Calculated properties

- Pt4GeSi3 (Pm), -3.6% biaxial strain in the (100) plane: SevenNet-l3i5 (machine-learned potential) cell volume per atom 15.6 Å^3/atom
- YSc3Al2N6 (P3m1), P3m1 order with 17% unlike pairs: DFT-r2SCAN cell volume per atom 10.9 Å^3/atom
- tetragonal zirconium oxide sulfide, -1% (001) biaxial strain: DFT (LDA) cell volume per atom 13.0 Å^3/atom; vs expt.: unstrained ZrOS (P213): volume 15.40 Å³/atom (diffraction)
- rhombohedral InSbSe3 (R3m): rVV10 cell volume per atom 27.4 Å^3/atom
- spinel magnesium cobaltite: MACE-MPA-0 (machine-learned potential) cell volume per atom 10.0 Å^3/atom
- Ge3Sn (P-4m2), +2.4% uniaxial strain along [110]: DFT (LDA) cell volume per atom 24.8 Å^3/atom
- tetragonal Cu3Co2Ni3 (P-4m2): DFT-PBEsol cell volume per atom 10.8 Å^3/atom
- cubic NaAg3I4 (P-43m): PET-OMat-S (machine-learned potential) cell volume per atom 38.5 Å^3/atom
- trigonal SiC (carborundum) (P3m1): PET-OMAD-S (machine-learned potential) cell volume per atom 10.7 Å^3/atom; vs expt.: SiC (R3m): volume 10.35 Å³/atom (diffraction)
- A15 Nb3Ir, +1.2% (001) biaxial strain: DFT-r2SCAN cell volume per atom 17.3 Å^3/atom; vs expt.: unstrained Nb3Ir (Pm-3n): volume 16.92 Å³/atom (diffraction)
- La2FeScO6 (R-3), +3% uniaxial strain along [0001]: PET-OMat-S (machine-learned potential) cell volume per atom 13.0 Å^3/atom
- cubic NaLaHf2O6 (Fm-3m): DFT-r2SCAN cell volume per atom 13.5 Å^3/atom
- CsCl-type ScRu, ε_[110] = -3%, uniaxial: SevenNet-l3i5 (machine-learned potential) cell volume per atom 16.5 Å^3/atom; vs expt.: unstrained ScRu (Pm-3m): volume 16.43 Å³/atom (diffraction)
- rhombohedral ordered ZnS0.5Se0.5 (R3m), ε_[1-100] = +1.5%, uniaxial: PET-OMAD-S+D3(BJ) (machine-learned potential) cell volume per atom 20.2 Å^3/atom
- hexagonal close-packed iridium, +1% (0001) biaxial strain: GFN1-xTB (tight binding) cell volume per atom 15.5 Å^3/atom; vs expt.: unstrained Ir (Fm-3m): volume 14.15 Å³/atom (diffraction)
- cubic La2CuTiS6 (Fm-3m): DFT-PBE cell volume per atom 20.6 Å^3/atom